Simulation summary

[MS2] trigonal ZnPb3SeTe3 (P3m1, no. 156): V/N = 38 A^3/atom
[DFT-HSE06] tetragonal GaRh5As (P4/mmm, no. 123), lattice parameters set to Pt5GaAs values: calculated band-gap energy = 0.0 eV
[GW (G0W0 from r²SCAN)] trigonal CdS (P3m1, no. 156), lattice parameters set to HgS values: calculated E_g^dir = 2.083 eV; vs expt.: unstrained CdS (hexagonal, P63mc): band gap 2.42 eV
[DFT-r2SCAN] monoclinic BiRh2AsS2 (P2_1, no. 4): effective mass of electrons = 0.74 mₑ
[DFT-r2SCAN] face-centered cubic Ta: V/N = 19 A^3/atom; vs expt.: Ta (P-421m): volume 18.44 Å³/atom (295 K, diffraction)
[rev-vdW-DF2] orthorhombic C4H11NO2Se (Pmn2_1, no. 31): calculated E_g^dir = 4.160 eV
[DFT-PBEsol] orthorhombic WAs2 (Cmc2_1, no. 36): V/N = 17 A^3/atom
[DFT-r2SCAN] monoclinic MnCu2GeS2Te2 (C2, no. 5): V/N = 23 A^3/atom
[DFT-r2SCAN] trigonal TaHf5SiC3 (P3m1, no. 156) (remark: doubtful: two programs disagree under PBEsol): extinction coefficient k at 589 nm = 2.958, extinction coefficient k at 193 nm = 1.905
[DFT (LDA)] D0a Cu3Ti: density of states within about 0.4 eV of the Fermi energy = 0.594 states/eV per atom
[r²SCAN+D3(BJ)] monoclinic Sn2HfS4Se2 (Cm, no. 8): effective mass of electrons = 0.62 mₑ
[PET-OMat-S (machine-learned potential)] AuCdGa2 (Cmcm): K_0 = 59 GPa
[DFT-HSE06] orthorhombic AlCoNO (Pmc2_1, no. 26) (remark: not the ground state): theoretical density = 4.363 g/cc, ⟨d_NN⟩ = 1.868 angstrom, length of lattice vector a = 3.163 angstrom, unit-cell edge length b = 5.587 angstrom, lattice parameter c = 4.994 angstrom, average nearest-neighbor distance at the 4-coordinate Co site = 2.041 angstrom
[DFT-r2SCAN] perovskite GaLuO3 (Pnma, no. 62): theoretical density = 9.044 g/cc, ⟨d_NN⟩ = 2.022 angstrom, length of lattice vector a = 5.514 angstrom, unit-cell edge length b = 7.507 angstrom, lattice parameter c = 5.193 angstrom, minimum nearest-neighbour distance for Ga = 1.979 angstrom; vs expt.: GaLuO3 (phase not stated): density 8.8 g/cm³
[B1WC] Cd3CaO4 (Cmmm), +0.5% biaxial strain in the (001) plane: calculated E_g^dir = 1.352 eV
[DFT-PBEsol] trigonal CrRbSe2O8 (P-3, no. 147), FM configuration: length of lattice vector a = 4.956 angstrom, lattice parameter c = 8.597 angstrom, theoretical density = 3.844 g/cc, ⟨d_NN⟩ = 1.803 angstrom
[DFT-PBEsol] tetragonal Sc3O4Br (P4/mmm, no. 123): calculated band-gap energy = 1.6 eV
[DFT-r2SCAN] CuAl2-type FeGe2, +1.5% strain applied along the [001] axis: density of states within about 0.2 eV of the Fermi energy = 0.404 states/eV per atom, spin polarisation near the Fermi level = -9.38 %, largest atomic spin magnetic moment = 2.002 μB, elastic strain energy = 2.432 meV/atom, tension-positive uniaxial stress = 3.514 GPa; vs expt.: unstrained FeGe2 (I4/mcm): ordered moment 1.2 μB (for Fe)
[v2-sregTM] L12-ordered PtFe3: magnetic moment per atom = 2.2 μ_B/atom; vs expt.: saturation moment per atom 2.24 μB (Cu3Au type, 0 K, ordered state)
[DFT (LDA)] NaAuS (P63/mmc): E_f = -0.6 eV/atom
[DFT-PBEsol] rhombohedral MoSc6O12 (R-3, no. 148) (remark: doubtful): effective mass of electrons = 4.04 mₑ
[HSEsol] rhombohedral AlCr2YO6 (R3, no. 146), R3 ordered phase, 100% dissimilar pairs: largest atomic spin magnetic moment = 2.611 μB
[DFT-r2SCAN] cubic Al2Ni (Fm-3m, no. 225), lattice parameters set to PdAl2 values: Debye temperature from elastic constants = 445.9 K
[DD-r²SCANH] rhombohedral Na5H4F (R-3m, no. 166), (0001)-plane biaxial strain: +1%: calculated E_g^dir = 7.075 eV